First-principles data

crystal, symmetry, case, functional, remark, mean atomic volume [Å3/atom], measured
La5Sn3, P63/mcm, -, PBE+D3(BJ), -, 34, -
Ba2YCu3O8, P4/mmm, +0.75% biaxial strain in the (100) plane, r2SCAN meta-GGA, -, 12, -
2H-CuAlO2, P63/mmc, -, PET-MAD-S 1.6 (machine-learned potential), -, 10, volume 9.99 Å³/atom (diffraction)
HfTaC2, P4/mmm, -, PET-MAD-S 1.6 (machine-learned potential), -, 12, -
TiCl4, P2/c, -, PET-OMat-S+D3(BJ) (machine-learned potential), -, 25, "TiCl4 (P21/c): volume 29.62 Å³/atom (150 K, diffraction)"
RuCo2PtSi8, Pmmm, -, r2SCAN meta-GGA, -, 14, -
Ag3Bi, P-6m2, -, DFT (PBEsol), -, 21, -
Al4NAs3, Cmmm, -, GFN1-xTB (tight binding), -, 15, -
ordered Cd0.25Zn0.75S, P3m1, +0.8% uniaxial strain along [0001], Stillinger-Weber (force field), -, 21, -
Bi5SbAs6, Cm, -, PET-OMAD-S (machine-learned potential), -, 27, -
In2NAs, P3m1, -1% biaxial strain in the (0001) plane, DFT (PBEsol), -, 21, -
ordered Cd0.25Hg0.25Zn0.5S, P3m1, -, MACE-MPA-0 (machine-learned potential), -, 23, -
NbP, P63/mmc, -, PET-OMAD-S (machine-learned potential), doubtful: it relaxed to a cell whose proportions differ from the given one's by over 8%, 16, -
rock-salt NaBr, -, -, CHGNet 0.3.0 (machine-learned potential), -, 28, "volume 26.65 Å³/atom (305 K, diffraction)"
matlockite-type BiOCl, -, at 4 GPa, DFT-LDA, -, 17, BiOCl (P4/nmm) at ambient pressure: volume 18.59 Å³/atom (diffraction)
Co5Pd3, C2/m, -4.5% uniaxial strain along [010], DFT (PBEsol), -, 12, -